Computed values

SnOs2Se3 in P21 by a learned potential, on a structure that the potential relaxed and DFT didn't => volume by a learned potential, on a structure that it relaxed and DFT didn't 19.01 Å³ per atom, formation energy by a learned potential, on a structure that it relaxed and DFT didn't -0.117 eV per atom, energy above rivals by a learned potential, on a structure that it relaxed and DFT didn't 211 meV per atom
La3InB in Pm-3m by r2SCAN+rVV10 => formation energy -0.3 eV/atom
Na5Pt2H6Cl in I-4m2 by DFT (PBEsol) => density 4.69 g/cm³, states at Fermi level 0.08 per eV per atom
beta-AgI in P63mc by r2SCAN+rVV10 => theoretical least direct gap 1.78 eV; vs experimental value: band gap = 2.8 eV (wurtzite, 300 K)
ordered Sn0.5Ge0.5S in Pmn21 by HSE06 hybrid DFT => theoretical least direct gap 1.80 eV
Tc7CuSi13 in Cc by r2SCAN meta-GGA => static dielectric constant 65
thortveitite-type Ca2As2O7 by G0W0 with spin-orbit coupling => theoretical band gap 7.0 eV
BaSmNi2O6 in P4/mmm by r2SCAN meta-GGA => density 7.44 g/cm³, energy above competing phases 116 meV/atom, states at Fermi level 0.17 per eV per atom
ordered YIn0.5Al1.5 in P63/mmc by r2SCAN meta-GGA => mean absorption of a small sphere in water from 700 to 1350 nm 5.4 μm² per μm³, mean absorption of a small sphere in water from 400 to 700 nm 11.1 μm² per μm³
ordered CsMg0.5Zn0.5Cl3 in Fm-3m by PBEsol, harmonic => lowest optical phonon at Γ (negative if imaginary) by PBEsol 58 cm⁻¹, highest phonon at Γ without the LO shift by PBEsol 278 cm⁻¹, lowest phonon among the waves that double the cell (negative if imaginary) by PBEsol 47 cm⁻¹, most imaginary phonon (negative, or 0 if there is none) by PBEsol 0 cm⁻¹, top of the phonon spectrum by PBEsol 307 cm⁻¹, mean phonon frequency by PBEsol 128 cm⁻¹
CuBe2GaS4 in I-4, temperature: 300, bands: hse06, carriers: holes, doping: 19 by AMSET (r2SCAN's bands fitted to HSE06's, with spin-orbit coupling) => mobility of holes at 300 K by AMSET 43 cm²/(V s), mobility of holes at 300 K by AMSET along the second-best axis 44 cm²/(V s), share of polar phonons in the pure crystal's scattering of holes at 300 K 92 %, rate at which polar phonons scatter holes in the pure crystal at 300 K 40.7 per ps, mobility with 10¹⁹ holes per cm³ at 300 K by AMSET 25 cm²/(V s), conductivity with 10¹⁹ holes per cm³ at 300 K by AMSET 40 S/cm
Sr3B2N4 in Pm-3m by r2SCAN, of the electrons alone, at long wavelengths => refractive index 1.970, birefringence 0.000
LiThSb2 in P4/nmm by r2SCAN+rVV10 => density 7.82 g/cm³, energy above competing phases 23 meV/atom, cohesive energy 4.29 eV/atom, states at Fermi level 0.24 per eV per atom
BrF5 in Cmc21 by r2SCAN+rVV10 => formation energy -1.0 eV/atom
KCu2Se2 in I4/mmm, compare: unasked by DFT (PBE) => volume in PBE 22.12 Å³ per atom, formation energy in PBE -0.534 eV per atom; vs experimental value: KCu2Se2 (Fmmm): volume = 21.91 Å³/atom (diffraction)
Ra2BaPt2 in R-3m by r2SCAN meta-GGA => net magnetic moment 0.0 μB/atom
Rb2LuInF6 in Fm-3m by r2SCAN+rVV10 => volume 20 Å³/atom
ordered KNaSe1.5S1.5 in P21 by r2SCAN+rVV10 => static dielectric constant 11
CuAlP4 in P43 by r2SCAN meta-GGA => net magnetic moment 0.0 μB/atom
KNaTl2Cl6 in R3 by r2SCAN meta-GGA => electronic permittivity 3.25
RhO(OH) in R3m, compare: structure by RPBE => volume in RPBE 9.86 Å³ per atom, formation energy in RPBE -0.683 eV per atom
LiAlMo2O8 in R-3 by r2SCAN+U => quadrupole coupling of ⁷Li 0.549 MHz
NbOI2 in C2 by r2SCAN+rVV10, at 0 K, by one route => spontaneous polarisation 16.3 μC/cm²
MgTlSb in Pnma by HSE06 hybrid DFT => theoretical band gap 0.6 eV